| crystal | space group | measured | functional | result |
|---|---|---|---|---|
| Th7Rh3 | P63mc | a = 10.031, c = 6.287 Å (D102) | vdW-DF-cx | lattice constant a 9.914 Å; lattice constant c 6.205 Å |
| TlCuSe2 | I-42d, no. 122 | a = 5.844, c = 11.65 Å (chalcopyrite, 298 K, low-temperature form) | BLYP | lattice constant a 6.114 Å; lattice constant c 12.315 Å |
| KEuGeS4 | P21, no. 4 | - | PBEsol | lattice constant a 6.589 Å; lattice constant b 6.503 Å; lattice constant c 8.673 Å; cell angle β 107.67 degrees |
| B2 TiCo | Pm-3m, no. 221 | a = 2.995 Å (CsCl type) | RPBE | lattice constant a 3.013 Å |
| CrB-type HfPt | - | - | optB88-vdW | lattice constant a 3.409 Å; lattice constant b 10.336 Å; lattice constant c 4.282 Å |
| IrSe2 | Pnma, no. 62 | a = 20.94, b = 3.74, c = 5.93 Å (diffraction, on the paper's own axes) | r²SCAN0 | lattice constant a 20.909 Å; lattice constant b 3.734 Å; lattice constant c 5.934 Å |
| AlV4S8 | F-43m | a = 9.688 Å (single crystal, single-crystal X-ray diffraction) | LAK | lattice constant a 9.937 Å |
| columbite NiNb2O6 | - | a = 14.023, b = 5.677, c = 5.018 Å (columbite, orthorhombic, 300 K, Pbcn setting, powder XRD, on the paper's own axes) | rVV10 | lattice constant a 14.116 Å; lattice constant b 5.760 Å; lattice constant c 5.082 Å |
| CuCd(SeO3)2 | P21/c, no. 14 | - | r²SCAN+rVV10 | lattice constant a 7.480 Å; lattice constant b 10.288 Å; lattice constant c 7.225 Å; cell angle β 93.55 degrees |
| NaNO2 | Imm2, no. 44 | a = 3.665, b = 5.358, c = 5.67 Å (diffraction, on the paper's own axes) | RPBE | lattice constant a 3.831 Å; lattice constant b 5.586 Å; lattice constant c 5.755 Å |
| Sb5O7I | P21/c | - | HSEsol | lattice constant a 6.763 Å; lattice constant b 12.719 Å; lattice constant c 13.414 Å; cell angle β 121.61 degrees |
| B1 PbSe | - | a = 6.12 Å (cF8) | revPBE | lattice constant a 6.274 Å |
| Cs2AgF4 | Cmce, no. 64 | - | optB86b-vdW | lattice constant a 14.392 Å; lattice constant b 6.392 Å; lattice constant c 6.392 Å |
| Cs2Ag2TiS4 | P42/mcm | a = 6.024, c = 13.566 Å (153 K, X-ray diffraction) | r²SCAN-L | lattice constant a 6.077 Å; lattice constant c 13.727 Å |
| BaZnP2O7 | P-1, no. 2 | - | r²SCAN+D4 | lattice constant a 5.298 Å; lattice constant b 7.281 Å; lattice constant c 7.568 Å; cell angle α 102.51 degrees; cell angle β 92.29 degrees; cell angle γ 94.13 degrees |
| RuIn3 | P42/mnm | a = 7.003, c = 7.247 Å (diffraction) | PBEsol | lattice constant a 6.979 Å; lattice constant c 7.236 Å |
| CsAg5Te3 | P42/mnm, no. 136 | a = 14.67, c = 4.6 Å | RPBE | lattice constant a 15.280 Å; lattice constant c 4.777 Å |
| PtTe | R-3m, no. 166 | a = 3.963, c = 19.983 Å (ZrCl type, monoclinic structure described in idealised rhombohedral symmetry, hexagonal axes) | r²SCAN | lattice constant a 3.974 Å; lattice constant c 20.748 Å |
| Na2Te | Fm-3m, no. 225 | a = 7.329 Å (antifluorite) | LDA | lattice constant a 7.112 Å |
| CaTaO2N | Pmc21, no. 26 | - | HSEsol | lattice constant a 7.730 Å; lattice constant b 5.517 Å; lattice constant c 5.621 Å |
| body-centered cubic Na | - | a = 4.23 Å (bcc) | revPBE | lattice constant a 4.284 Å |
| CrOCl | Pmmn, no. 59 | a = 3.179 Å (on the paper's own axes) | LDA | lattice constant a 3.083 Å; lattice constant b 3.795 Å; lattice constant c 7.504 Å |
| quartz-type GeO2 | - | a = 4.972, c = 5.684 Å (trigonal, C8 type) | r²SCAN+D4 | lattice constant a 4.947 Å; lattice constant c 5.656 Å |
| CsCuS6 | P-1, no. 2 | - | HSE06+D3 | lattice constant a 7.029 Å; lattice constant b 10.492 Å; lattice constant c 11.026 Å; cell angle α 74.60 degrees; cell angle β 86.69 degrees; cell angle γ 78.81 degrees |
| cubic CaZrO3 | - | a = 4.02 Å (diffraction) | PBE0 | lattice constant a 4.102 Å |
| rock-salt RbF | Fm-3m | a = 5.63 Å (NaCl structure, x-ray diffraction) | LAK | lattice constant a 5.597 Å |
| calcite-type VBO3 | - | a = 4.573, c = 14.32 Å (diffraction) | PBE+D3 | lattice constant a 4.619 Å; lattice constant c 14.503 Å |
| Au2HfAl | Fm-3m, no. 225 | a = 6.55 Å (Cu2AlMn type, from two-phase alloy of this nominal composition, X-ray powder diffraction) | LAK | lattice constant a 6.641 Å |
| YbAs | Fm-3m | a = 5.698 Å (diffraction) | B3LYP | lattice constant a 5.961 Å |
| HfAu | P4/nmm, no. 129 | a = 3.46 Å (TiCu type (B11)) | r²SCAN | lattice constant a 3.485 Å; lattice constant c 6.320 Å |
| D022 VNi3 | I4/mmm, no. 139 | a = 3.543, c = 7.221 Å | PBE0 | lattice constant a 3.475 Å; lattice constant c 7.115 Å |
| ErSi | Cmcm | a = 4.19, b = 10.35, c = 3.78 Å (diffraction, on the paper's own axes) | PBE0 | lattice constant a 4.221 Å; lattice constant b 10.404 Å; lattice constant c 3.774 Å |